Computed values

Ca₃NiN₂O [P4/mmm]
functional: DFT-LDA
remark: not the ground state; doubtful: it includes the strain energy of another functional's geometry
E_form: -1.76 eV atom⁻¹

ScGe₂InTe₅ [P3m1]
functional: DFT-LDA
remark: doubtful: the gap is so narrow that the bands may be crossed or inverted
calculated minimum direct band gap: 0.664 eV

TiMnFePt [F4̄3m], biaxially strained by +1.5% in the (001) plane
functional: rVV10
mean density of states in a window of roughly ±0.2 eV centred on E_F: 0.483 states/eV per atom
average Fermi velocity: 2.960 10⁵ m/s
near-E_F spin polarization: 45.88 %
maximum local spin moment: 3.377 Bohr magnetons
magnetocrystalline anisotropy energy (MAE, easy axis positive): -0.033 meV per atom
magnetocrystalline anisotropy energy density (positive for an easy axis): -0.363 MJ/m³

MoTiSSe₃ [Pm], in the HfTiSSe₃ lattice
functional: r2SCAN+rVV10
total magnetic moment per atom: 0.33 μB/atom

Ca2FeMoO6 [I4/m], on the lattice of Sr2FeMoO6
functional: HSE06 hybrid DFT
remark: doubtful
maximum local spin moment: 4.067 Bohr magnetons
measured: unstrained Ca2FeMoO6 (P21/c): ordered moment = 4 μB (for Fe, neutron diffraction)

SnGeSeTe [R3m], +1% uniaxial strain along [0001]
functional: HSE06 hybrid DFT
calculated minimum direct band gap: 0.598 eV

CoCuAuNi₂ [P4mm]
functional: HISS
mean density of states in a window of roughly ±0.2 eV centred on E_F: 0.283 states/eV per atom
near-E_F spin polarization: -28.71 %
maximum local spin moment: 2.326 Bohr magnetons

WInO₄ [Cmmm], uniaxial strain ∥ [010]: -2%
functional: r2SCAN meta-GGA
first-shell W bond distance (max.): 2.033 angstrom
mean transverse strain ε_trans: 0.480 %

Y₂CoPtGa₄Al₈ [I4/mmm]
functional: SevenNet-l3i5 (machine-learned potential)
C44: 25.88 GPa
isotropic Poisson ratio (VRH): 0.353
v_L (polycrystal): 4.952 km/s
speed of sound (shear waves, polycrystal): 2.361 km/s
Debye temperature (elastic): 300.9 K

Hf4Pd5In [P4/mmm]
functional: SevenNet-l3i5 (machine-learned potential)
bulk modulus: 122 GPa

Cr₃PtAu₄ [P2/m], +2.4% strain along the [100] axis, no transverse cell relaxation
functional: r2SCAN meta-GGA
mean density of states in a window of roughly ±0.4 eV centred on E_F: 0.522 states/eV per atom
maximum local spin moment: 3.861 Bohr magnetons
strain-induced change in total energy: 6.831 meV per atom
uniaxial stress (tension positive): 5.295 GPa

CdRhBr₆ [R3̄]
functional: r2SCAN meta-GGA
volume per atom: 26.9 Å³/atom

SbF₃ [Ama2]
functional: r2SCAN+rVV10
remark: doubtful: it relaxed to a cell whose proportions differ from the given one's by over 8%
calculated bandgap: 5.01 eV
measured: optical gap = 4.3 eV (UV-vis-NIR absorption edge)

Ba₂CoOsO₆ [I4/mmm], in the Sr₂CoOsO₆ lattice
functional: r2SCAN meta-GGA
mean density of states in a window of roughly ±0.2 eV centred on E_F: 0.626 states/eV per atom
near-E_F spin polarization: 42.83 %
maximum local spin moment: 2.663 Bohr magnetons

cubic perovskite SrTaO₃ [Pm3̄m], +4.5% (110) biaxial strain, out-of-plane dimension fixed
functional: HSE06 hybrid DFT
calculated bandgap: 0.00 eV

C28H24N2O4S4 [P-1], at 1.5 GPa
functional: PBEsol+D3(BJ)
CBM effective mass: 1.85 m_e